DFT results

CdGeNSb [P3m1] | DFT (PBE) (remark: without LO-TO splitting) | highest phonon wavenumber at q = 0 (without LO–TO splitting) 615 1/cm
SnPb2S3 [Immm], (001) in-plane biaxial strain of +4.5% | PET-MAD-S 1.6 (machine-learned potential) (remark: without LO-TO splitting) | highest phonon wavenumber at q = 0 (without LO–TO splitting) 205 1/cm
alpha-aluminium hydride, under an applied pressure of 3 GPa | r2SCAN meta-GGA (remark: without LO-TO splitting) | highest phonon wavenumber at q = 0 (without LO–TO splitting) 2094 1/cm
NaInSnO4 [Pmc21] | SevenNet-l3i5 (machine-learned potential) (remark: without LO-TO splitting) | highest phonon wavenumber at q = 0 (without LO–TO splitting) 597 1/cm
ZrNbSi2 [Pmmm], under an applied pressure of 7.5 GPa | DFT (PBEsol) (remark: without LO-TO splitting) | highest phonon wavenumber at q = 0 (without LO–TO splitting) 414 1/cm
InAlPAs [R3m], biaxially strained by +3% in the (0001) plane, cell otherwise fixed | GFN1-xTB (tight binding) (remark: without LO-TO splitting) | highest phonon wavenumber at q = 0 (without LO–TO splitting) 321 1/cm
zirconium diselenide (ZrSe2), two-dimensional structure | DFT (PBEsol) (remark: without LO-TO splitting) | highest phonon wavenumber at q = 0 (without LO–TO splitting) 257 1/cm
TiNi2Au [Fm-3m] | DFT (PBEsol) (remark: without LO-TO splitting) | highest phonon wavenumber at q = 0 (without LO–TO splitting) 230 1/cm
NaCl-type barium selenide | DFT (PBEsol) (remark: without LO-TO splitting) | highest phonon wavenumber at q = 0 (without LO–TO splitting) 107 1/cm [experiment: highest zone-centre phonon = 100 cm⁻¹ (infrared reflection TO mode)]
zinc orthostannate (Zn2SnO4) [Pbam] | DFT (PBE) (remark: without LO-TO splitting) | highest phonon wavenumber at q = 0 (without LO–TO splitting) 637 1/cm [experiment: Zn2SnO4 (inverse spinel, Fd-3m): highest zone-centre phonon = 667 cm⁻¹ (ceramic, 300 K, Raman spectroscopy)]
niobium phosphide (NbP) [I41md], (001) in-plane biaxial strain of -3% | DFT (PBE) (remark: without LO-TO splitting) | highest phonon wavenumber at q = 0 (without LO–TO splitting) 395 1/cm [experiment: unstrained NbP (non-centrosymmetric body-centred tetragonal (NbAs type), I41md): highest zone-centre phonon = 389.2 cm⁻¹ (single crystal, 300 K, polarized micro-Raman)]
Ruddlesden-Popper strontium orthostannate [I4/mmm] | rigid-ion Morse (force field) (remark: without LO-TO splitting) | highest phonon wavenumber at q = 0 (without LO–TO splitting) 752 1/cm
Ba2RuSnO6 [Fm-3m] | MACE-MPA-0 (machine-learned potential) (remark: without LO-TO splitting) | highest phonon wavenumber at q = 0 (without LO–TO splitting) 640 1/cm
cubic CaTiO3 [Pm-3m] | MACE-MPA-0 (machine-learned potential) (remark: without LO-TO splitting) | highest phonon wavenumber at q = 0 (without LO–TO splitting) 562 1/cm
B2 PdIn | DFT (PBE) (remark: without LO-TO splitting) | highest phonon wavenumber at q = 0 (without LO–TO splitting) 132 1/cm
NaMnO2 [C2/m], on the lattice of NaNiO2 | DFT (PBE) (remark: without LO-TO splitting) | highest phonon wavenumber at q = 0 (without LO–TO splitting) 597 1/cm
ordered Hg0.5Zn0.5S [R3m] | Stillinger-Weber (force field) (remark: without LO-TO splitting) | highest phonon wavenumber at q = 0 (without LO–TO splitting) 450 1/cm
SbPbS2 [P63/mmc] | DFT-LDA (remark: without LO-TO splitting) | highest phonon wavenumber at q = 0 (without LO–TO splitting) 316 1/cm
FeSi-type ruthenium monosilicide [P213], uniaxial strain ε = -1.5% along [111] | DFT (PBE) (remark: without LO-TO splitting) | highest phonon wavenumber at q = 0 (without LO–TO splitting) 447 1/cm
CrNbCN [R3m] | PET-OMat-S (machine-learned potential) (remark: without LO-TO splitting) | highest phonon wavenumber at q = 0 (without LO–TO splitting) 647 1/cm
ordered Ga0.5Al0.5N [P3m1], (0001) in-plane biaxial strain of +0.5% | DFT (PBEsol) (remark: without LO-TO splitting) | highest phonon wavenumber at q = 0 (without LO–TO splitting) 696 1/cm
PbMg2SeTe2 [Cm] | SevenNet-0 (machine-learned potential) (remark: without LO-TO splitting) | highest phonon wavenumber at q = 0 (without LO–TO splitting) 258 1/cm
zinc-blende indium(III) phosphide, uniaxial strain ε = -1.5% along [110] | DFT (PBE) (remark: without LO-TO splitting) | highest phonon wavenumber at q = 0 (without LO–TO splitting) 294 1/cm [experiment: unstrained InP (zincblende, F-43m): highest zone-centre phonon = 308.2 cm⁻¹ (4.2 K, quoted from earlier work)]
Ga3AlN4 [P-43m], +1.6% biaxial strain in the (001) plane | PET-MAD-S 1.6+D3(BJ) (machine-learned potential) (remark: without LO-TO splitting) | highest phonon wavenumber at q = 0 (without LO–TO splitting) 707 1/cm